Calculated properties

r2SCAN gives Sc₂PAs (R-3m) an average DOS within approximately ±0.2 eV of the Fermi level of 0.110 states/eV per atom, a Hill shear modulus of 64.81 GPa, an aggregate Young's modulus Y (VRH) of 158.9 GPa, an elastic stiffness c11 of 178.3 GPa, an elastic stiffness c12 of 49.93 GPa and an elastic stiffness c13 of 61.80 GPa.

r2SCAN predicts that Li₂AgIn (F-43m) has a V/N of 17.5 Å³ per atom. In experiments on Li2AgIn (F-43m), the volume is 17.74 Å³/atom (diffraction).

rigid-ion Morse (force field) gives Mg2Sn3O8 (C2/m) a V/N of 12.5 Å³ per atom.

r²SCAN+D3(BJ) predicts that HfNb2Se6 (P-31m) has an E_f of -1.11 eV per atom.

PBEsol gives ScTaO4 (I41md) (on the lattice of IrTaO4) a wavenumber of the lowest-lying optical phonon at the Brillouin zone centre (negative if imaginary) of 87.37 cm-1, a mean clamped-ion dielectric constant of 5.264, a directionally averaged long-wavelength refractive index of 2.294 and a double refraction (n_e − n_o) of 0.062.

r²SCAN+rVV10 gives RbHg₂InSe₄ (I222) (at the lattice parameters of CsHg₂InSe₄) a calculated band-gap energy of 1.77 eV.

vdW-DF2 predicts that HfTiNiW₃ (R3m) has a calculated band-gap energy of 0.00 eV.

PBEsol predicts that Cd₄STeSe₂ (Pc) has a V/N of 28.6 Å³ per atom.

AM05 gives Ga₄P₃Bi (R3m) (remark: doubtful: it includes the strain energy of another functional's geometry) an E_f of -0.20 eV per atom.

PET-OMat-S (machine-learned potential) gives Al₅P₄As (I-4) (at a pressure of 0.5 GPa) a V/N of 21.2 Å³ per atom.

rVV10 predicts that 2H-NbS₂ (under biaxial strain of +2.4% in the (0001) plane) has an average DOS within approximately ±0.2 eV of the Fermi level of 1.063 states/eV per atom, an E_strained − E_unstrained of 15.55 meV/atom and an average in-plane stress (tensile positive) of 4.949 GPa.

MACE-MPA-0 (machine-learned potential) predicts that AgLaCuGa2 (I-4m2) has a wavenumber of the lowest-lying optical phonon at the Brillouin zone centre (negative if imaginary) of 45.36 cm-1.

GAM predicts that MnRe3Ga4Si4 (I4mm) has a wavenumber of the lowest-lying optical phonon at the Brillouin zone centre (negative if imaginary) of 132.6 cm-1.

rVV10 gives CaFeCoSi₂ (I-4m2) an average DOS within approximately ±0.4 eV of the Fermi level of 0.682 states/eV per atom and a mixing energy relative to CaFe₂Si₂ and CaCo₂Si₂ in the I4/mmm structure of -9.079 meV/atom.

PBEsol+DMFT gives TaNb₃ (P2/m) a largest long-lived d-shell local moment in the paramagnetic state of 0.125 μ_B, a largest instantaneous d-shell moment m_inst of 1.740 μ_B and a quasiparticle mass enhancement 1/Z of 1.091.

r2SCAN predicts that AuAg3 (I4/mmm) (-3% biaxial strain in the (001) plane, other dimensions held) has an average DOS within approximately ±0.2 eV of the Fermi level of 0.240 states/eV per atom, an average electron speed at the Fermi level of 13.76 10⁵ m/s, an E_strained − E_unstrained of 26.44 meV/atom and an average in-plane stress (tensile positive) of -8.886 GPa.